NaInO [P4/mmm], (110)-plane biaxial strain: +0.75%; GGA-PBEsol; volume per atom: 17 A^3/atom
GeSc2Te4 [R-3m]; GGA-PBEsol; volume per atom: 29 A^3/atom
Ni6PtFe [Fm-3m], -1.5% strain applied along the [111] axis; EAM (force field); volume per atom: 11 A^3/atom
rock-salt SrTe [Fm-3m]; MACE-MPA-0 (machine-learned potential); volume per atom: 38 A^3/atom
tetragonal WO3 [P4/ncc]; CHGNet 0.3.0 (machine-learned potential) (remark: doubtful: this method may have relaxed the cell to another structure than the given one); volume per atom: 14 A^3/atom; vs experiment: volume 13.74 Å³/atom (diffraction)
NbTiBa2O6 [P4/mmm]; GGA-PBE; volume per atom: 14 A^3/atom
PdAu3Sb [P2/m]; GGA-PBEsol; volume per atom: 19 A^3/atom
MgO; r2SCAN meta-GGA; volume per atom: 9 A^3/atom; vs experiment: volume 9.34 Å³/atom (296 K, diffraction)
CsInSeTe [Fmmm]; PET-OMAD-S (machine-learned potential); volume per atom: 35 A^3/atom
GeSi4C [Cm]; GGA-PBEsol; volume per atom: 17 A^3/atom
ordered In0.875Ga0.125N [P3m1]; PET-OMAD-S (machine-learned potential); volume per atom: 15 A^3/atom
Pb2SbTaO6 [Fm-3m]; GGA-PBE; volume per atom: 15 A^3/atom